Computed values

* PdPt3Y2Ge4 (space group C222), Cu_Pt (4-fold site), substituted fraction x = 1/9: SevenNet-0 (machine-learned potential) energy of substitution 0.9 eV
* Ni4SrO8 (space group R-3m), S_O (site 2 of 2), substituted fraction x = 1/16: DFT-PBEsol (remark: doubtful: the cells may differ in a second way, such as a distortion that only some of them made, so their differences needn't come from the stated change) mean density of states in a window of roughly ±0.4 eV centred on EF 0.619 states/eV per atom, degree of spin polarisation around EF 38.26 %, total magnetic moment per cell 3.433 Bohr magnetons, largest local spin magnetic moment μ_spin 1.012 Bohr magnetons
* Al2SrGe2O8 (space group P-3): MACE-MPA-0 (machine-learned potential) cell volume per atom 15 Å3/atom
* Pt3NiNb8 (space group I4mm): vdW-DF3-opt2 cell volume per atom 17 Å3/atom
* Zn3Ir2Ti3 (space group P-62m): DFT-PBEsol mean density of states in a window of roughly ±0.4 eV centred on EF 0.627 states/eV per atom
* YSc4InN6 (space group P-3m1), neutral Sc vacancy (site 2 of 2), 36-atom cell, from the pure elements: DFT-r2SCAN defect formation enthalpy ΔHf 10.3 eV
* Sr2NaKBr6 (space group R3): DFT-HSE06 theoretical Eg 5.7 eV
* NiTa2S4 (space group P-3m1), 2D sheet, 2-layer: r2SCAN+rVV10 (remark: doubtful: differences from other cells or methods may come from unequal k-meshes, smearings or other settings) total magnetic moment per atom 0.2 μ_B/atom
* LaCa6Te8 (space group I4/mmm), V_Te⁰ (6-fold site), 30 atoms per supercell: DFT-PBEsol mean density of states in a window of roughly ±0.4 eV centred on EF 0.059 states/eV per atom
* L12 MnPd3 (space group Pm-3m), (111) surface, 8.9 Å film: HISS work function 4.7 eV
* PtCaAs (11-20) (space group P-6m2), film thickness 10.5 Å: DFT-r2SCAN theoretical Eg 0.0 eV [expt.: bulk PtCaAs (I41md): band gap = 0 eV (a metal, no gap)]
* BaSrPbV2O8 (space group R3m): DFT-r2SCAN heat of formation -2.8 eV/atom
* VMgI4 (space group R-3m), Ba_Mg, substituted fraction x = 1/4: PBEsol+DMFT largest screened d-shell local moment in the paramagnetic phase 3.026 Bohr magnetons, largest instantaneous d-shell magnetic moment 3.111 Bohr magnetons
* Ti3Ta2Zr3Si8 (space group Pm), V_Zr⁰ (site 2 of 3), 32 atoms per supercell: DFT-PBEsol mean density of states in a window of roughly ±0.4 eV centred on EF 0.440 states/eV per atom
* BiSb3S6 (space group P2_1/m), As_Sb (site 1 of 3), 5.56% As doping: DFT-HSE06 theoretical maximum gap around the Fermi energy 1.508 eV, theoretical energy separation between the highest filled and lowest empty states 1.508 eV
* GaTlO2 (space group Ima2): HISS theoretical Eg 3.7 eV
* CsErS2 (space group R-3m): LDA+U largest local spin magnetic moment μ_spin 2.915 Bohr magnetons
* InZnAg2 (space group I4/mmm), Au_Ag, substituted fraction x = 1/16: BEEF-vdW mean density of states in a window of roughly ±0.4 eV centred on EF 0.303 states/eV per atom
* Ag3Au4 (space group Immm): DFT-r2SCAN lattice parameter along the a axis 2.879 Å, unit cell dimension b 4.156 Å, unit-cell edge length c 20.36 Å, calculated density 15.15 g/cm^3, average nearest-neighbour interatomic distance 2.879 Å, minimum atomic pair distance r_min 2.879 Å
* TiPt2, (010) film, about 8 Å thick, with Pd for the outermost Pt: DFT-PBEsol (remark: doubtful) mean density of states in a window of roughly ±0.2 eV centred on EF 0.969 states/eV per atom
* In5NP3As (010) (space group Cm), film thickness 8.1 Å: DFT-HSE06 ionisation energy 5.7 eV
* Ga2In2BAs5 (11-20) (space group R3m), film thickness 8.0 Å: DFT-r2SCAN E_vac − E_CBM 4.0 eV
* GaInPd2Ti2 (space group P-6m2), V_Ga⁰, 36-atom supercell, referenced to the pure elements: PET-OMat-S (machine-learned potential) defect formation enthalpy ΔHf 1.2 eV
* Ni3Rh (111) (space group Pm-3m), film thickness 4.1 Å: r2SCAN+rVV10 γ_surf 2.3 J/m^2
* AlPdCaSi2 (space group I-4m2), Ga_Si, substituted fraction x = 1/18: r2SCAN+SOC mean density of states in a window of roughly ±0.4 eV centred on EF 0.202 states/eV per atom
* TiPtSi2 (space group Pmn21), (010) surface, 11.1 Å film: DFT-HSE06 theoretical Eg 0.0 eV
* Ru7Hf4Ge6 (space group Im-3m), Ru_Hf⁰, 34 atoms per supercell: DFT-PBEsol mean density of states in a window of roughly ±0.4 eV centred on EF 0.688 states/eV per atom
* Hf6Si2P (space group P-62m): PET-OMat-S (machine-learned potential) GH 70.35 GPa, E_Hill 181.1 GPa, C11 230.9 GPa, C12 88.96 GPa, C13 110.7 GPa, C33 193.5 GPa
* Y3SbO7 (space group Cmcm), Hf_Y (8-fold site), substituted fraction x = 1/12: DFT-HSE06 (remark: doubtful: two programs disagree under PBEsol) total magnetic moment per cell 1 Bohr magnetons
* IrCo3Sb4P4 (space group P1): DFT-HSE06 average distance between Co and its 7 nearest neighbours 2.429 Å
* RuMo3 (space group Pm-3n), Co_Ru, 25% Co doping: MGGAC mean density of states in a window of roughly ±0.4 eV centred on EF 0.972 states/eV per atom, degree of spin polarisation around EF -0.17 %, total magnetic moment per cell 3.536 Bohr magnetons, largest local spin magnetic moment μ_spin 1.940 Bohr magnetons
* Zr2Ni2Ag (space group P4/mbm): PBEsol+DMFT theoretical Eg 0.0 eV